We ran PET-OMATPES (a learned potential that was trained on r2SCAN), at its own relaxed structure and not DFT's on Sc5Sn3 (space group P63/mcm) and found that its average volume per atom is 23.5 Å^3/atom. Measurements on it find a volume of 22.85 Å³/atom (diffraction).
We ran r2SCAN+rVV10 on PtSe₂ (space group P3̄m1) and found that its average volume per atom is 21.2 Å^3/atom. In experiments on PtSe2 (P-3m1), the volume is 20.18 Å³/atom (diffraction).
When C15 Rh₂Lu is calculated with r2SCAN+D4, the average volume per atom is 16.8 Å^3/atom. As measured, Rh2Lu (Fd-3m) has a volume of 16.99 Å³/atom (diffraction).
When CsCl-type CdTm is calculated with B3LYP, the average volume per atom is 25.8 Å^3/atom. When it is measured, the volume is 24.21 Å³/atom (diffraction).
We ran rVV10 on Rh2VSn (space group I4/mmm) and found that its average volume per atom is 15.7 Å^3/atom. Measurements on it find a volume of 15.04 Å³/atom (diffraction).
When Ta₂SrO₆ (space group Pnma) is calculated with vdW-DF3-opt2, the average volume per atom is 13.2 Å^3/atom. As measured, it has a volume of 13.12 Å³/atom (diffraction).
We ran optB88-vdW on Ir₂S₃ (space group Pbcn) and found that its average volume per atom is 16.2 Å^3/atom.
We ran r2SCAN-L on AgTi₂ (space group I4/mmm) and found that its average volume per atom is 17.2 Å^3/atom.